DFT results

Experiment gives Bi4Se3 (R-3m) a volume of 30.08 Å³/atom (diffraction). At the GGA-PBEsol level, Bi4Se3 (R-3m) shows a volume of 30 Å³/atom.

At the GGA-PBE level, K5ClBr4 (I4/mmm) shows a volumetric mass density of 2.487 g/cm^3, a mean nearest-neighbor separation of 3.283 Å, a cell parameter a of 4.705 Å, a unit-cell parameter c of 33.22 Å and an average distance from the K site to its 6 nearest neighbors of 3.325 Å.

At the MACE-MPA-0 (machine-learned potential) level, Cs2SnI6 (Fm-3m) (-1% biaxial strain in the (110) plane) shows an energy difference ΔE with respect to the unstrained lattice of 0.447 meV/atom and a ⟨σ_∥⟩ (tension positive) of -0.148 GPa.

At the GGA-PBEsol level, Na2O11Sb4 (R-3c) ((10-10) in-plane biaxial strain of +2%) shows an energy difference ΔE with respect to the unstrained lattice of 6.483 meV/atom and a ⟨σ_∥⟩ (tension positive) of 4.326 GPa.

At the LAK level, CCrNTi (R3m) (remark: not the ground state) shows a DOS near E_F (about ±0.2 eV) of 0.341 states/eV per atom, an average band velocity magnitude at E_F of 4.031 10⁵ m/s, a near-E_F spin polarization of 48.22 % and a maximum atom-resolved spin moment of 2.531 μ_B.

According to GGA-PBE, In (Im-3m) has a DOS near E_F (about ±0.2 eV) of 0.484 states/eV per atom, an average band velocity magnitude at E_F of 14.21 10⁵ m/s, an elastic modulus C11 of 33.53 GPa, an elastic modulus C12 of 34.18 GPa and an elastic modulus C44 of 9.44 GPa.

At the r²SCAN level, ordered Nb0.5Ta0.5C (P4/mmm) shows a DOS near E_F (about ±0.2 eV) of 0.321 states/eV per atom, an average band velocity magnitude at E_F of 9.045 10⁵ m/s, a Hill shear modulus of 225.3 GPa, a Hill Young's modulus E_H of 549.1 GPa, an elastic modulus C11 of 614.4 GPa and an elastic modulus C12 of 222.3 GPa.

Experimentally, unstrained NaH (Fm-3m) has a volume of 14.53 Å³/atom (diffraction). According to DFT-LDA, NaH (sodium hydride) (Fm-3m) ((001) in-plane biaxial strain of -0.5%) has a volume of 13 Å³/atom.